First-principles data

As2BaMn2O (P4/mmm), spins up-up-down by DFT-PBEsol -> electronic DOS in a window of about ±0.4 eV centered on the Fermi energy 0.599 states/eV per atom, spin polarization ratio near the Fermi energy -9.86 %, maximum atom-resolved spin moment 3.072 Bohr magnetons, E − E(FM start) 9.973 meV per Mn atom
Ti2ZrMoSe8 (C2/m), +3% biaxial strain in the (100) plane, other dimensions held by rVV10 -> electronic DOS in a window of about ±0.4 eV centered on the Fermi energy 0.442 states/eV per atom, spin polarization ratio near the Fermi energy 36.40 %, maximum atom-resolved spin moment 1.475 Bohr magnetons, total energy per atom referenced to zero strain 13.50 meV atom⁻¹, mean biaxial stress (tension positive) 3.021 GPa
AlC2Hf7N2 (Pmm2), +3% biaxial strain in the (001) plane, other dimensions held by LAK -> electronic DOS in a window of about ±0.4 eV centered on the Fermi energy 0.449 states/eV per atom
AsGa3N5Sb3 (P3m1) by N12 -> electronic DOS in a window of about ±0.4 eV centered on the Fermi energy 0.238 states/eV per atom
La3FeAl2O9 (Cmmm), -0.8% uniaxial strain along [010] by AM05 -> electronic DOS in a window of about ±0.4 eV centered on the Fermi energy 0.191 states/eV per atom, spin polarization ratio near the Fermi energy -34.62 %, maximum atom-resolved spin moment 3.400 Bohr magnetons
Sn5ZnSe5Te (Pmm2) by MGGAC -> electronic DOS in a window of about ±0.4 eV centered on the Fermi energy 0.072 states/eV per atom
Au4V (C2/m), +1% biaxial strain in the (100) plane by DFT-PBEsol -> electronic DOS in a window of about ±0.4 eV centered on the Fermi energy 0.768 states/eV per atom, maximum atom-resolved spin moment 2.046 Bohr magnetons, total energy per atom referenced to zero strain 1.762 meV atom⁻¹, mean biaxial stress (tension positive) 1.609 GPa; vs lab value: unstrained Au4V (I4/m): ordered moment = 1 μB (for V, pulsed-field magnetization)
Sr2YO3 (P-3m1), P-3m1 order with 33% unlike pairs by DFT-PBEsol -> electronic DOS in a window of about ±0.4 eV centered on the Fermi energy 0.225 states/eV per atom
L10 PtV by AM05 -> electronic DOS in a window of about ±0.4 eV centered on the Fermi energy 0.803 states/eV per atom
Ge5Se7 (C2/m) by r2SCAN+rVV10 (remark: doubtful) -> electronic DOS in a window of about ±0.4 eV centered on the Fermi energy 0.253 states/eV per atom
Fe9Hf2Sc (R-3m), -4.5% uniaxial strain along [0001] by DFT-PBEsol (remark: doubtful) -> electronic DOS in a window of about ±0.4 eV centered on the Fermi energy 1.075 states/eV per atom, total energy per atom referenced to zero strain 20.45 meV atom⁻¹
S10Sn3Ta2 (P-3m1) by r2SCAN+D3(BJ) -> electronic DOS in a window of about ±0.4 eV centered on the Fermi energy 0.242 states/eV per atom
Hf3TiSe7Te (P3m1) by r2SCAN+rVV10 -> electronic DOS in a window of about ±0.4 eV centered on the Fermi energy 0.193 states/eV per atom
GeMnSe4 (C2/m), no spin by rVV10 -> electronic DOS in a window of about ±0.4 eV centered on the Fermi energy 1.020 states/eV per atom, energy referenced to the solution from a ferromagnetic initial guess 759.2 meV per Mn atom
NiP3Si2 (Cc) by AM05 -> electronic DOS in a window of about ±0.4 eV centered on the Fermi energy 0.363 states/eV per atom, energy relative to the Imm2 ordering 18.66 meV atom⁻¹
Al16CuRhRu6 (C2/m), +3% biaxial strain in the (001) plane by DFT-r2SCAN -> electronic DOS in a window of about ±0.4 eV centered on the Fermi energy 0.255 states/eV per atom, mean biaxial stress (tension positive) 7.329 GPa
GePt5 (C2/m) by DFT-PBEsol -> electronic DOS in a window of about ±0.4 eV centered on the Fermi energy 0.786 states/eV per atom
CrO6Sn2 (P42/mnm), -1.6% uniaxial strain along [110] by DFT-PBEsol -> electronic DOS in a window of about ±0.4 eV centered on the Fermi energy 0.252 states/eV per atom, spin polarization ratio near the Fermi energy 99.97 %, maximum atom-resolved spin moment 1.980 Bohr magnetons, total energy per atom referenced to zero strain 3.536 meV atom⁻¹, uniaxial stress σ (positive in tension) -5.980 GPa
Pt4S4Se6Sn (P3m1) by DFT (LDA) -> electronic DOS in a window of about ±0.4 eV centered on the Fermi energy 0.158 states/eV per atom
MgPd2Zn (Pm-3m) by r2SCAN+SOC (remark: doubtful: the k-mesh, or the interpolation on it, may be too coarse) -> electronic DOS in a window of about ±0.4 eV centered on the Fermi energy 0.329 states/eV per atom
Au4Sn2BiSb (F222) by DFT-PBEsol -> electronic DOS in a window of about ±0.4 eV centered on the Fermi energy 0.456 states/eV per atom, energy relative to the I4/mmm ordering -2.651 meV atom⁻¹
IrMo3PtRu (Amm2), at 12 GPa by revTPSS -> electronic DOS in a window of about ±0.4 eV centered on the Fermi energy 0.755 states/eV per atom
NbS3Se5W3 (P3m1) by TPSS -> electronic DOS in a window of about ±0.4 eV centered on the Fermi energy 0.251 states/eV per atom
FeZn6 (Fm-3m), no spin by AM05 -> electronic DOS in a window of about ±0.4 eV centered on the Fermi energy 0.452 states/eV per atom